Calculated properties

| Formula | Symmetry | Case | Theory | Remark | Result | measured |
|---|---|---|---|---|---|---|
| Al4BP5 | R3m | - | optB86b-vdW | doubtful: it includes the strain energy of another functional's geometry | formation energy per atom -0.45 eV per atom | - |
| AlBNAs | Pmm2 | - | DFT-r2SCAN | - | formation energy per atom -0.27 eV per atom | - |
| monoclinic Lu2Ti2O7 | C2/m, monoclinic | +3% uniaxial strain along [001] | DFT-r2SCAN | - | atomic volume 14.3 Å^3/atom | - |
| delafossite AgAlO2 | R-3m, rhombohedral | - | PET-MAD-S 1.6+D3(BJ) (machine-learned potential) | - | directionally averaged lattice thermal conductivity κL at 300 K 48.12 W/(m K); phonon thermal conductivity κph in the plane normal to c at 300 K 50.91 W/(m K); κL along the c axis at 300 K 42.55 W/(m K); isotropic average of the lattice thermal conductivity tensor at 300 K in the absence of isotopic disorder 48.76 W/(m K) | - |
| MgAl2O4 | Cmcm | +1% uniaxial strain along [001] | r²SCAN+D3(BJ)-ATM | - | frequency of the lowest Γ-point optical mode (negative values denote imaginary frequencies) 120.8 cm^-1; average electronic part of the relative permittivity 3.086; static refractive index n(0) averaged over directions 1.757 | unstrained MgAl2O4 (Fd-3m): electronic permittivity = 2.95 (square of refractive index, labelled sodium D line); unstrained MgAl2O4 (spinel, Fd-3m): refractive index = 1.715 (at 589 nm) |
| Au2Bi2O2SSe | P4mm | - | r²SCAN+D3(BJ) | - | electron effective mass 0.26 m_0 | - |
| tetragonal ordered CdSn0.5Si0.5Sb2 | I-42m, tetragonal | - | SG4 | - | atomic volume 31.9 Å^3/atom | - |
| ZrMoSe3Te | P3m1 | +1% biaxial strain in the (0001) plane, other dimensions held | DFT-HSE06 | - | electronic DOS in a window of about ±0.2 eV centered on the Fermi energy 0.183 states/eV per atom | - |
| cubic Co3PtN | Pm-3m, cubic | - | DFT-r2SCAN | - | atomic volume 10.9 Å^3/atom | - |
| cubic LiCa4B3N6 | Im-3m, cubic | - | DFT-r2SCAN | - | ρ_calc 2.649 g/cm3; ⟨dNN⟩ 1.741 angstrom; lattice parameter along the a axis 7.085 angstrom; average nearest-neighbor distance at the 6-coordinate Ca site 2.543 angstrom | density = 2.626 g/cm³ (cubic, X-ray density), a = 7.115 Å (X-ray diffraction) |
| orthorhombic InAl2BAs4 | Amm2, orthorhombic | on the lattice of InAl2BP4 | LAK | - | calculated electronic band gap 0.54 eV | - |
| rhombohedral ZnSe | R3m, rhombohedral | - | PET-OMat-S+D3(BJ) (machine-learned potential) | - | atomic volume 22.7 Å^3/atom | ZnSe (F-43m): volume = 22.76 Å³/atom (diffraction) |
| monoclinic ordered Ba0.5Sr1.5ZnAsSb | Pm, monoclinic | - | DFT-HSE06 | - | atomic volume 32.4 Å^3/atom | - |
| tetragonal AgBS2 | I-42d, tetragonal | - | DFT-HSE06 | - | formation energy per atom -0.32 eV per atom | - |
| cubic MgZrCuAg | F-43m, cubic | - | DFT-PBEsol | without LO-TO splitting | maximum zone-center phonon frequency (no LO-TO splitting) 256 cm^-1 | - |
| rhombohedral ordered Sc0.2In0.6Ga0.2N | R3m, rhombohedral | - | PET-OMAD-S (machine-learned potential) | - | atomic volume 14.4 Å^3/atom | - |
| orthorhombic YGa2 | Cmcm, orthorhombic | on the lattice of ScGa2 | DFT-PBEsol | - | frequency of the lowest Γ-point optical mode (negative values denote imaginary frequencies) 60.78 cm^-1 | - |
| tetragonal Ti2RuCu | P4/mmm, tetragonal | - | SevenNet-0 (machine-learned potential) | - | bulk modulus B 176 GPa | - |
| HfAl3 | Pm-3m | at 12 GPa | HISS | - | frequency of the lowest Γ-point optical mode (negative values denote imaginary frequencies) 240.7 cm^-1 | - |
| orthorhombic ordered Mg0.75Zn0.25O | Pmm2, orthorhombic | at 12 GPa | DFT-r2SCAN | - | atomic volume 10.3 Å^3/atom | - |
| tetragonal LiO | P42/mnm, tetragonal | at 20 GPa | TM | - | atomic volume 7.0 Å^3/atom | LiO (P63/mmc) at ambient pressure: volume = 8.37 Å³/atom (diffraction) |
| cubic PtAs2 | Pa-3, cubic | - | DFT-HSE06 | - | calculated electronic band gap 0.68 eV | band gap = 0.55 eV |
| cubic ordered YSe0.75S0.25 | Pm-3m, cubic | - | DFT-PBEsol | - | atomic volume 22.4 Å^3/atom | - |
| SrPb2S3 | P-3m1 | - | DFT-PBEsol | without LO-TO splitting | maximum zone-center phonon frequency (no LO-TO splitting) 244 cm^-1 | - |